DFT-PBE run on YZnGaO4 [R3m], +1.6% biaxial strain in the (10-10) plane finished: energy relative to the unstrained structure = 4.595 meV/atom, average in-plane stress (tensile positive) = 3.513 GPa
rev-vdW-DF2 run on manganese thiophosphate [C2/m], uniaxial [100] strain of -1.5% finished: maximum distance from P to its first-shell neighbors = 2.212 Å, mean strain normal to the load axis = 0.323 %
DFT-PBEsol run on PdPtSe2S2, sheet (remark: without LO-TO splitting) finished: top zone-centre optical mode = 423 cm-1
PBE+D3(BJ) run on Au2BrF [I4_1md] finished: electron effective mass = 0.91 m_e
PET-MAD-S 1.6 (machine-learned potential) run on LiBeSb [P6_3/mmc] finished: V/N = 20 Å3/atom [measured: LiBeSb (P63mc): volume 16.78 Å³/atom (diffraction)]
GFN1-xTB (tight binding) run on MoSSe, sheet finished: average in-plane Young's modulus Y2D = 76.29 N/m
DFT (LDA) run on ZrTi3N4 [C2/m] finished: V/N = 10 Å3/atom
rigid-ion Morse (force field) run on high-temperature clinoenstatite (MgSiO3) [C2/c] finished: V/N = 11 Å3/atom [measured: MgSiO3 (Pbca): volume 10.41 Å³/atom (diffraction)]